Simulation summary

Q: What does PBE0+SOC give for ordered ZnZr0.5Ti0.5O3 in R3?
A: The average volume per atom is 10.9 Å^3/atom.

Q: What does OFR2 give for BaMgAu2Sn in I-4m2?
A: The average volume per atom is 24.8 Å^3/atom.

Q: What does DFT (r2SCAN) give for Ta2W4Mo in R-3m?
A: The average volume per atom is 16.4 Å^3/atom.

Q: What does r2SCAN+D3(BJ)-ATM give for SrCaSnO4 in Pmc21?
A: The average volume per atom is 13.8 Å^3/atom.

Q: What does r2SCAN+SOC give for ordered VMo0.75W0.25 in Fmmm?
A: The average volume per atom is 14.4 Å^3/atom.

Task: estimate the HISS result for Cs2NaNbSe4 in I-42m.
Answer: average volume per atom 35.5 Å^3/atom

Task: estimate the DFT (r2SCAN) result for CoIn2 in P4/mmm.
Answer: average volume per atom 19.2 Å^3/atom
In the lab, CoIn2 (Fddd) shows a volume of 18.46 Å³/atom (diffraction).

Task: estimate the SevenNet-0+D3(BJ) (machine-learned potential) result for chalcopyrite ZnSiSb2 (under biaxial strain of +0.5% in the (100) plane).
Answer: average volume per atom 27.2 Å^3/atom

Task: estimate the DFT (r2SCAN) result for MoCo4 in I4/m.
Answer: average volume per atom 11.6 Å^3/atom

Q: What does N12 give for TiRu4Al3 in I4/mmm?
A: The average volume per atom is 13.4 Å^3/atom.

Q: What does hybrid DFT (HSE06) give for Y2NiCu in Amm2?
A: The average volume per atom is 21.0 Å^3/atom.

Q: What does DFT (r2SCAN) give for ordered Mg0.5Hg0.5S in P3m1 ([1-100] axis strained uniaxially by +0.75%)?
A: The average volume per atom is 24.4 Å^3/atom.

Q: What does DFT (r2SCAN) give for ordered In0.5Al0.5P0.5As0.5 in R3m (under biaxial strain of +1% in the (0001) plane)?
A: The average volume per atom is 24.6 Å^3/atom.

Task: estimate the DFT (PBEsol) result for TiAu in P4/mmm.
Answer: average volume per atom 16.2 Å^3/atom
Experimentally, TiAu (Pm-3m) has a volume of 17.23 Å³/atom (diffraction).

Task: estimate the OFR2 result for ZnGePAs in R3m (at p = 4 GPa).
Answer: average volume per atom 20.1 Å^3/atom

Task: estimate the DFT (r2SCAN) result for BaAuSi2P3 in P21/m.
Answer: average volume per atom 23.6 Å^3/atom